Simulation summary

Calculations on Al2AsSb in Ima2 with HSE06@PBE yield a calculated Eg of 1.14 eV.
Calculations on ScCd2 in P6/mmm (at 3 GPa) with SevenNet-0 (machine-learned potential) (remark: without LO-TO splitting) yield an ω_max(Γ) of 162 cm⁻¹.
Calculations on copper zinc tin sulfide (Cu2ZnSnS4) in I-42m (-3% uniaxial strain along [001]) with DFT (PBE) yield a volume per atom of 20.3 Å^3/atom. In experiments on unstrained Cu2ZnSnS4 (I-4), the volume is 20.02 Å³/atom (293 K, diffraction).
With HSEsol, we obtain for InGa2AlAs4 in R3m a calculated Eg of 0.74 eV.